First-principles data

Q: What does PBE0@PBE give for rhombohedral AuLi5Cl6 (R3) (+1.2% uniaxial strain along [0001])?
A: The calculated energy band gap is 4.8 eV.

Q: What does MACE-MPA-0 (machine-learned potential) give for trigonal GeSi4C (P3m1) (-2% biaxial strain in the (0001) plane)?
A: The average volume per atom is 17 A^3/atom.

Task: estimate the DFT (PBEsol) result for CdZn3SeTe3 (P3m1).
Answer: a 4.273 Å, lattice constant c 14.15 Å, mass density 5.716 g/cm³, mean nearest-neighbour (NN) spacing 2.604 Å, shortest Te–neighbor distance in the first coordination shell 2.616 Å and longest Te–X distance (X = first-shell neighbor) 2.743 Å

Q: What does optB86b-vdW give for orthorhombic ordered PbS0.25Se0.25Te0.5 (Pmm2) (-1.6% biaxial strain in the (001) plane) (remark: doubtful)?
A: The hole eff. mass (directional harmonic avg.) is 0.123 m_e.

Q: What does DFT (PBE) give for rutile NbO2 (P42/mnm)?
A: The DOS near E_F (about ±0.2 eV) is 0.538 states/eV per atom.

Task: estimate the DFT (PBEsol) result for tetragonal HfZr2NbO8 (P-4m2).
Answer: average volume per atom 11 A^3/atom

Q: What does RPBE give for YAlN2 (R-3m)?
A: The conduction-band effective mass is 0.34 m_e.

Q: What does DFT (r2SCAN) give for B2 FeRh (Pm-3m)?
A: The average volume per atom is 13 A^3/atom.
In the lab, FeRh (Pm-3m) shows a volume of 13.41 Å³/atom (diffraction).

Task: estimate the DFT (PBE) result for rhombohedral Co3PdSb8 (R-3).
Answer: average volume per atom 21 A^3/atom

Q: What does DFT (PBEsol) give for monoclinic Ti2VPtSi4 (Pm) (at 4 GPa)?
A: The average volume per atom is 14 A^3/atom.

Task: estimate the HSE06@PBE result for wurtzite InP (-1.6% uniaxial strain along [1-100]).
Answer: calculated min. direct gap 1.373 eV
Experimentally, InP (P63mc) has a band gap of 1.42 eV (nanostructure, 300 K, photoluminescence).

Q: What does GFN1-xTB (tight binding) give for monoclinic Al5InAs6 (Cm)?
A: The average volume per atom is 22 A^3/atom.

Q: What does r²SCAN+D3(BJ)-ATM give for monoclinic ordered Hf0.5Ti0.5O2 (P21/c)?
A: The calculated min. direct gap is 2.565 eV.

Task: estimate the DFT (PBEsol) result for cubic LiLu4ScS8 (F-43m).
Answer: average volume per atom 23 A^3/atom

Task: estimate the PET-OMat-S (machine-learned potential) result for monoclinic Fe2GaP (P21) (+3% biaxial strain in the (001) plane).
Answer: average volume per atom 12 A^3/atom

Q: What does PET-MAD-S 1.6 (machine-learned potential) give for monoclinic GeHf5N8 (Pm)?
A: The average volume per atom is 15 A^3/atom.